First-principles data

Q: What does HSEsol give for Au2Sn (#140)?
A: The calculated VBM–CBM gap is 0.00 eV.

Q: What does PBEsol+DMFT give for CoNiGa2 (#123)?
A: The calculated VBM–CBM gap is 0.00 eV.

Q: What does AM05 give for tantalum monoxide (#129) (uniaxial [001] strain of +2.4%, laterally clamped)?
A: The calculated VBM–CBM gap is 0.00 eV.

Q: What does HSE give for InAlB2N4 (#6)?
A: The calculated VBM–CBM gap is 3.50 eV.

Q: What does SCAN give for Ba2MgPd (#160)?
A: The calculated VBM–CBM gap is 0.00 eV.

Q: What does M11-L give for Ti2NbV2Fe (C2/m)?
A: The calculated VBM–CBM gap is 0.00 eV.

Task: estimate the HSE result for ZnHg2S3 (#9).
Answer: calculated VBM–CBM gap 1.17 eV

Q: What does PBE0-1/3 give for β-gallium(II) sulfide (sheared by +1.12% between the [1-100] and [11-20] axes)?
A: The calculated VBM–CBM gap is 3.66 eV.
When unstrained GaS (layered hexagonal, P63/mmc) is measured, the band gap is 2.52 eV (photoconductivity spectroscopy).

Q: What does LC-ωPBE give for CaC2 (P42/mnm)?
A: The calculated VBM–CBM gap is 8.45 eV.

Task: estimate the TPSSh result for BaSrAgAuO4 (P-1).
Answer: calculated VBM–CBM gap 1.60 eV

Q: What does HSE give for ordered NiGa0.5Al0.5 (#194)?
A: The calculated VBM–CBM gap is 0.00 eV.

Task: estimate the evGW0@r2SCAN result for ScZnRhO4 (Imma) (+1.5% biaxial strain in the (100) plane, other dimensions held).
Answer: calculated VBM–CBM gap 2.38 eV

Task: estimate the HSE03 result for L12 ZrRh3 (#221).
Answer: calculated VBM–CBM gap 0.00 eV

Task: estimate the r²SCAN result for BaPtGa2 (#166).
Answer: calculated VBM–CBM gap 0.00 eV

Q: What does r2SCAN+D3(BJ)-ATM give for ZrIn3 (#139) (+2.4% biaxial (001) strain at constant perpendicular cell length)?
A: The calculated VBM–CBM gap is 0.00 eV.

Task: estimate the WC result for lead(II) bromide (#136).
Answer: calculated VBM–CBM gap 2.40 eV
Experimentally, PbBr2 (Pnma) has a band gap of 4.1 eV (8 K, two-photon excitation spectroscopy).

Q: What does HSE give for BaLaAg2Zn2 (P-3m1)?
A: The calculated VBM–CBM gap is 0.00 eV.

Task: estimate the HSE result for BaCu2Te2 (P-3m1) (on the lattice of SrCu2Te2) (remark: doubtful: two programs disagree under PBEsol).
Answer: calculated VBM–CBM gap 1.44 eV

Q: What does HSE12s+SOC give for SnPbGe2Te6 (#149) ((0001) plane strained biaxially by -0.5%)?
A: The calculated VBM–CBM gap is 0.00 eV.

Task: estimate the mBEEF result for rock-salt cadmium sulphide (#225).
Answer: calculated VBM–CBM gap 0.84 eV
In the lab, CdS (wurtzite, zincblende) shows a band gap of 2.42 eV (300 K, direct).

Q: What does HSEsol give for Sc3ZnAl2 (#123) (+3% biaxial (110) strain at constant perpendicular cell length)?
A: The calculated VBM–CBM gap is 0.00 eV.

Task: estimate the HSE result for Ba3Sc4O9 (R-3) (+4.5% biaxial strain in the (11-20) plane).
Answer: calculated VBM–CBM gap 4.76 eV

Task: estimate the HISS result for Hf3TiCN3 (P4/mmm).
Answer: calculated VBM–CBM gap 0.00 eV

Q: What does MS2 give for B3 magnesium selenide?
A: The calculated VBM–CBM gap is 3.38 eV.
In the lab, MgSe (F-43m) shows a band gap of 4.05 eV (zinc blende, 300 K).

Q: What does HSE give for Hg6SSe2Te3 (#6)?
A: The calculated VBM–CBM gap is 0.00 eV.

Q: What does HSE give for Na2BeGeSe3S (P1) (-1.5% biaxial strain in the (001) plane)?
A: The calculated VBM–CBM gap is 3.21 eV.

Q: What does HSE give for Heusler LiAg2In?
A: The calculated VBM–CBM gap is 0.00 eV.

Q: What does HISS give for Sc2CoIn (#123) ((100) plane strained biaxially by -0.5%)?
A: The calculated VBM–CBM gap is 0.00 eV.

Task: estimate the HSEsol result for Sr2OS (R-3m) (on the lattice of Ba2OS).
Answer: calculated VBM–CBM gap 3.32 eV

Task: estimate the GGA-PBEsol result for In4S4TeSe (#44).
Answer: calculated VBM–CBM gap 1.49 eV

Task: estimate the rVV10 result for ordered Ge0.75Si0.25 (#51) (+3% biaxial (010) strain at constant perpendicular cell length).
Answer: calculated VBM–CBM gap 0.00 eV

Q: What does HSE06+D3(BJ) give for ordered PtSe1.2Te0.8 (#156) (pressure: 2 GPa)?
A: The calculated VBM–CBM gap is 0.00 eV.